Compound; Symmetry; Case; Method; Remark; Calculated band gap [eV]; lab value
CaPtAs; P-6m2, No. 187; -; DFT-HSE06; -; 0.00; CaPtAs (I41md): band gap 0 eV (a metal, no gap)
Ti2TaZrN4; I4/mmm, No. 139; at the lattice parameters of Ti2TaNbN4; DFT-PBEsol; -; 0.00; -
AgCu2PS4; Pmn21, No. 31; +2.4% uniaxial deformation along [010], cell otherwise fixed; GW (G0W0 from HSE06); -; 2.41; -
TlTeH; P-1, No. 2; ε_biax = -0.8% in the (100) plane; B3LYP; doubtful; 0.57; -
YZr2N3; P-3m1; -; HISS; -; 0.00; -
LaInS2; R-3m, No. 166; -; DFT-HSE06; -; 2.18; -
In3AlS6; Cm, No. 8; under +3.6% shear between [100] and [010]; HSE06+D3(BJ); doubtful: the cells may differ in a second way, such as a distortion that only some of them made, so their differences needn't come from the stated change; 1.57; -
CaAuCu4; F-43m, No. 216; -; DFT-r2SCAN; -; 0.00; -
MgScPt; Cmcm; -4.5% biaxial strain in the (001) plane; DFT (LDA); -; 0.00; -
HgAlSI; P3m1, No. 156; -; DFT-HSE06; -; 1.51; -
AgSb3S6; P-1, No. 2; at the lattice parameters of AgBi3S6; DFT-HSE06; -; 0.00; -
Al2BP3; P3m1; -; DD-RSH-CAM; -; 1.79; -
Zr4CN2O; P2/m; on the lattice of Ti4CN2O; DFT-PBEsol; -; 0.00; -
HfTi3C4; Cmmm, No. 65; at the lattice parameters of NbTi3C4; HISS; -; 0.00; -
ScAu2Sb; I4/mmm, No. 139; -; mBEEF; -; 0.00; -
TiCuGe; P-62m, No. 189; at the lattice parameters of TiPdGe; HSE12+SOC; -; 0.00; -
B3NP2; Imm2, No. 44; -3% strain applied along the [010] axis; DFT-PBEsol; -; 0.71; -
Mg2NiIr; Fm-3m, No. 225; -; vdW-DF2; -; 0.00; -
AuFe2Zn; P4/mmm, No. 123; -; DFT-HSE06; -; 0.00; -
Cr3Si-type Nb3Sb; -; ε_biax = +1.2% in the (110) plane; DFT-HSE06; -; 0.00; unstrained Nb3Sb (Pm-3n): band gap 0 eV (a metal, no gap)
Y3AuNiCuAl3; P-6, No. 174; -; DFT-PBEsol; -; 0.00; -
WPt2Al; P4/mmm, No. 123; at the lattice parameters of WRh2Al; TM; -; 0.00; -
magnesium gallium selenide; I-42m, No. 121; at the lattice parameters of MgAl2Se4; LC-ωPBE; -; 6.79; unstrained MgGa2Se4 (defect chalcopyrite-like, tetragonal, I-4): band gap 2.96 eV (powder, 300 K, UV-Vis-NIR diffuse reflectance)
Hf2NbSe2Te4; P3m1, No. 156; +1.5% uniaxial deformation along [11-20], cell otherwise fixed; DFT (LDA); -; 0.00; -